r²SCAN predicts that cuprite (Cu2O) has a frequency of the strongest Raman-active phonon of 526 cm-1, an area fraction of the most intense Raman line in per cent of 100, a scattering efficiency of the most intense Raman band of 15 ×10⁻⁹ per cm per sr, a sum of the scattering efficiencies of all Raman lines of 15 ×10⁻⁹ per cm per sr and an average electronic permittivity εel of 8.31. As measured, it has an electronic permittivity of 6.46.
r²SCAN predicts that Li6Si2O7 [P-421m] has a frequency of the strongest Raman-active phonon of 897 cm-1, an area fraction of the most intense Raman line in per cent of 35, a scattering efficiency of the most intense Raman band of 24 ×10⁻⁹ per cm per sr, a sum of the scattering efficiencies of all Raman lines of 69 ×10⁻⁹ per cm per sr and an average electronic permittivity εel of 2.56.
r²SCAN gives Li2TaNbO6 [P4mm] a frequency of the strongest Raman-active phonon of 187 cm-1, an area fraction of the most intense Raman line in per cent of 20, a scattering efficiency of the most intense Raman band of 340 ×10⁻⁹ per cm per sr, a sum of the scattering efficiencies of all Raman lines of 1700 ×10⁻⁹ per cm per sr and an average electronic permittivity εel of 4.18.
r²SCAN predicts that cubic CsClO4 has a frequency of the strongest Raman-active phonon of 941 cm-1, an area fraction of the most intense Raman line in per cent of 59, a scattering efficiency of the most intense Raman band of 77 ×10⁻⁹ per cm per sr, a sum of the scattering efficiencies of all Raman lines of 130 ×10⁻⁹ per cm per sr and an average electronic permittivity εel of 2.11.
r²SCAN gives LaScO2S [P4mm, tetragonal] a frequency of the strongest Raman-active phonon of 490 cm-1, an area fraction of the most intense Raman line in per cent of 26, a scattering efficiency of the most intense Raman band of 220 ×10⁻⁹ per cm per sr, a sum of the scattering efficiencies of all Raman lines of 850 ×10⁻⁹ per cm per sr and an average electronic permittivity εel of 4.67.
r²SCAN predicts that Ba2Cu3VS6 [C2/c, monoclinic] has a frequency of the strongest Raman-active phonon of 405 cm-1, an area fraction of the most intense Raman line in per cent of 39, a scattering efficiency of the most intense Raman band of 17000 ×10⁻⁹ per cm per sr, a sum of the scattering efficiencies of all Raman lines of 43000 ×10⁻⁹ per cm per sr and an average electronic permittivity εel of 7.98.
r²SCAN predicts that LaBiCu2O2S2 [P4mm] has a frequency of the strongest Raman-active phonon of 61 cm-1, an area fraction of the most intense Raman line in per cent of 40, a scattering efficiency of the most intense Raman band of 9600 ×10⁻⁹ per cm per sr, a sum of the scattering efficiencies of all Raman lines of 24000 ×10⁻⁹ per cm per sr and an average electronic permittivity εel of 8.62.
r²SCAN gives Nb3Sb(PO4)6 [R3, rhombohedral] a frequency of the strongest Raman-active phonon of 1234 cm-1, an area fraction of the most intense Raman line in per cent of 47, a scattering efficiency of the most intense Raman band of 1500 ×10⁻⁹ per cm per sr, a sum of the scattering efficiencies of all Raman lines of 3200 ×10⁻⁹ per cm per sr and an average electronic permittivity εel of 3.53.
r2SCAN+rVV10 and r2SCAN gives Ag2CdSnS4 [Pc, monoclinic] a frequency of the strongest Raman-active phonon of 335 cm-1, an area fraction of the most intense Raman line in per cent of 39, a scattering efficiency of the most intense Raman band of 6700 ×10⁻⁹ per cm per sr, a sum of the scattering efficiencies of all Raman lines of 17000 ×10⁻⁹ per cm per sr and an average electronic permittivity εel of 6.60.
r²SCAN gives Cu2SiSe2S [Cmc21, orthorhombic] a frequency of the strongest Raman-active phonon of 283 cm-1, an area fraction of the most intense Raman line in per cent of 29, a scattering efficiency of the most intense Raman band of 5900 ×10⁻⁹ per cm per sr, a sum of the scattering efficiencies of all Raman lines of 20000 ×10⁻⁹ per cm per sr and an average electronic permittivity εel of 9.00.
r²SCAN gives Cu4HfSe4 [I-42m, tetragonal] a frequency of the strongest Raman-active phonon of 251 cm-1, an area fraction of the most intense Raman line in per cent of 41, a scattering efficiency of the most intense Raman band of 4300 ×10⁻⁹ per cm per sr, a sum of the scattering efficiencies of all Raman lines of 10000 ×10⁻⁹ per cm per sr and an average electronic permittivity εel of 8.20.
r²SCAN gives Tl3AsO4 [P63, hexagonal] a frequency of the strongest Raman-active phonon of 81 cm-1, an area fraction of the most intense Raman line in per cent of 28, a scattering efficiency of the most intense Raman band of 330 ×10⁻⁹ per cm per sr, a sum of the scattering efficiencies of all Raman lines of 1200 ×10⁻⁹ per cm per sr and an average electronic permittivity εel of 4.25.
r2SCAN+rVV10 and r2SCAN gives MoSeS [P-6m2, hexagonal] a frequency of the strongest Raman-active phonon of 247 cm-1, an area fraction of the most intense Raman line in per cent of 43, a scattering efficiency of the most intense Raman band of 2600 ×10⁻⁹ per cm per sr, a sum of the scattering efficiencies of all Raman lines of 6100 ×10⁻⁹ per cm per sr and an average electronic permittivity εel of 12.48.
r2SCAN+rVV10 and r2SCAN gives K2NaInAs2 [Ibam, orthorhombic] a frequency of the strongest Raman-active phonon of 168 cm-1, an area fraction of the most intense Raman line in per cent of 50, a scattering efficiency of the most intense Raman band of 1200 ×10⁻⁹ per cm per sr, a sum of the scattering efficiencies of all Raman lines of 2500 ×10⁻⁹ per cm per sr and an average electronic permittivity εel of 6.56.
r2SCAN+rVV10 and r2SCAN predicts that Cu2MgSiTe3S [Cm, monoclinic] has a frequency of the strongest Raman-active phonon of 231 cm-1, an area fraction of the most intense Raman line in per cent of 30, a scattering efficiency of the most intense Raman band of 5800 ×10⁻⁹ per cm per sr, a sum of the scattering efficiencies of all Raman lines of 19000 ×10⁻⁹ per cm per sr and an average electronic permittivity εel of 8.49.
r2SCAN+rVV10 and r2SCAN gives Sn2O3 [R-3, rhombohedral] a frequency of the strongest Raman-active phonon of 117 cm-1, an area fraction of the most intense Raman line in per cent of 49, a scattering efficiency of the most intense Raman band of 880 ×10⁻⁹ per cm per sr, a sum of the scattering efficiencies of all Raman lines of 1800 ×10⁻⁹ per cm per sr and an average electronic permittivity εel of 4.37.